crystal & symmetry & lab value & functional & volume per atom [Å^3/atom] \\
\hline
MgIn$_{2}$S$_{4}$ & #91 & MgIn2S4 (Fd-3m): volume = 21.80 Å³/atom (diffraction) & r²SCAN+rVV10 & 22 \\
BaSiP$_{2}$ & #15 & - & r²SCAN+rVV10 & 25 \\
Ho$_{5}$S$_{7}$ & #12 & - & r2SCAN & 22 \\
Mn6Au(P3O10)(P2O7)2 & P21/m & - & r²SCAN+U & 12 \\
Ag8Al3 & C2/m & - & r2SCAN & 17 \\
Sn$_{2}$Ge$_{2}$O$_{7}$ & #5 & - & r2SCAN & 13 \\
ScTe & #194 & volume = 24.71 Å³/atom (293 K, diffraction) & PBEsol & 24 \\
tetragonal TlInTe$_{2}$ & #140 & volume = 32.38 Å³/atom (diffraction) & r2SCAN & 33 \\
MoMn$_{2}$P$_{12}$ & #15 & - & r²SCAN+rVV10 & 14 \\
La₃TmCu₂₈O₄₈ & Fm-3 & - & r²SCAN+U & 10 \\
C15 Laves phase BaPd$_{2}$ & - & - & r2SCAN & 21 \\
Ga$_{15}$BAs$_{12}$P$_{4}$ & #160 & - & r²SCANh & 21 \\
Ag$_{2}$SiO$_{3}$ & #19 & volume = 13.35 Å³/atom (diffraction) & r²SCANh & 13 \\
CdBeSe$_{2}$ & #122 & - & r²SCAN+rVV10 & 22 \\
1T-TaS2 & P-3m1 & TaS2 (Fmm2): volume = 35.06 Å³/atom (diffraction) & optB86b-vdW & 19 \\
Ge4S9 & Pca21 & - & r²SCAN+rVV10 & 26 \\